DFT results

Fe3Ni3AlSb (Amm2) / SevenNet-l3i5 (machine-learned potential) (remark: without LO-TO splitting) / ω_max(Γ): 288 cm^-1
Cs1 Li1 O6 Ta2 (P4/mmm, tetragonal) / SevenNet-l3i5 (machine-learned potential) (remark: without LO-TO splitting) / ω_max(Γ): 798 cm^-1
BeCl2 (Fm-3m) / PBE+D3(BJ) (remark: without LO-TO splitting) / ω_max(Γ): 227 cm^-1
Li2Fe2PAs (P4mm) / SevenNet-0 (machine-learned potential) (remark: without LO-TO splitting) / ω_max(Γ): 325 cm^-1
Ge1 Si3 (P-4m2, tetragonal), -1.5% biaxial strain in the (100) plane / MACE-MPA-0 (machine-learned potential) (remark: without LO-TO splitting) / ω_max(Γ): 419 cm^-1; vs experiment: Si0.75Ge0.25 (diamond-type random alloy, Fd-3m): highest zone-centre phonon = 502 cm⁻¹ (film, 300 K, Raman scattering)
C3 Sn5 (P-43m, cubic) / PBE (remark: without LO-TO splitting) / ω_max(Γ): 455 cm^-1
Hg1 Se2 Zn1 (P3m1, trigonal) / LDA (remark: without LO-TO splitting) / ω_max(Γ): 216 cm^-1
Mg2 S4 Se1 Zn3 (R3m, rhombohedral), on the lattice of Cd2Zn3S4Se / PBEsol (remark: without LO-TO splitting) / ω_max(Γ): 382 cm^-1
titanium disulphide, sheet / PBEsol (remark: without LO-TO splitting) / ω_max(Γ): 387 cm^-1
4H-Ge (P63/mmc), +1.8% shear strain between [1-100] and [11-20] / PET-MAD-S 1.6 (machine-learned potential) (remark: without LO-TO splitting) / ω_max(Γ): 288 cm^-1; vs experiment: unstrained Ge (diamond, Fd-3m): highest zone-centre phonon = 300.7 cm⁻¹ (single crystal, 298 K, Raman scattering)
C2 Hf1 Zr1 (R-3m, rhombohedral), -1% biaxial strain in the (0001) plane / PET-MAD-S 1.6 (machine-learned potential) (remark: without LO-TO splitting) / ω_max(Γ): 678 cm^-1
Co1 Hf1 Si1 (F-43m, cubic) / PBEsol (remark: without LO-TO splitting) / ω_max(Γ): 271 cm^-1